Calculated properties

Q: What does HSEsol give for delafossite CuInO2 in #166 ((11-20)-plane biaxial strain: +2.25%, cell clamped out of plane)?
A: The calculated band gap is 1.36 eV.

In the lab, unstrained Mo0.5W0.5S2 (alloy, P63/mmc) shows a band gap of 1.4 eV (photoluminescence at ambient conditions).
Q: What does optB88-vdW give for ordered Mo0.5W0.5S2 in #187 (ε_biax = +0.8% in the (0001) plane)?
A: The calculated band gap is 0.79 eV.

Task: estimate the PBE result for Ag3Ni3Sn2 in #115 (ε_biax = -3% in the (110) plane).
Answer: calculated band gap 0.00 eV

Q: What does HSEsol give for CrCsLiO4 in #216?
A: The calculated band gap is 4.14 eV.

Q: What does LDA give for perovskite O3SrV ((110)-plane biaxial strain: -1.5%, cell clamped out of plane)?
A: The calculated band gap is 0.00 eV.

Task: estimate the HSEsol result for AlGa2P2Sb in #44 (at the lattice parameters of Ga2AlAs2Sb).
Answer: calculated band gap 1.19 eV

In the lab, W0.5Mo0.5Se2 (monolayer, P63/mmc) shows an optical gap of 1.65 eV (monolayer, 12 K, photoluminescence).
Q: What does PBE+D3(BJ) give for ordered W0.5Mo0.5Se2 in #51 (ε_biax = +2% in the (100) plane)?
A: The calculated band gap is 0.71 eV.

Q: What does r2SCAN give for ordered Sn0.5Si0.5O2 in #3?
A: The calculated band gap is 3.36 eV.

Measurements on unstrained GeTe (R3m) find an optical gap of 0.8 eV (crystalline, approximate absorption edge, probably Burstein-shifted above the true gap).
Task: estimate the HSE06 result for alpha-GeTe (ε_biax = -2.4% in the (10-10) plane) (remark: doubtful: the step to a band edge, which was taken from another method's bands, may not hold here).
Answer: calculated band gap 0.33 eV

Q: What does optB88-vdW give for In2LiMg in #216 (P = 6 GPa)?
A: The calculated band gap is 0.00 eV.

Task: estimate the HSE06@PBE result for Li2ClF in P4/mmm (+3% uniaxial strain along [100]).
Answer: calculated band gap 7.85 eV

Task: estimate the r2SCAN result for Al3CuPtTi in #38.
Answer: calculated band gap 0.00 eV